{"formula": "hexagonal Ga2O3", "sg": "P6_3/mmc", "experiment": "Ga2O3 (C2/m): volume 10.44 Å³/atom (273 K, diffraction)", "xc": "BEEF-vdW", "volume per atom [Å³ per atom]": 10.7}
{"formula": "monoclinic Cd4HgTe2Se3", "sg": "Cm", "xc": "DFT (PBEsol)", "remark": "doubtful: it relaxed to a cell whose proportions differ from the given one's by over 8%", "volume per atom [Å³ per atom]": 30.7}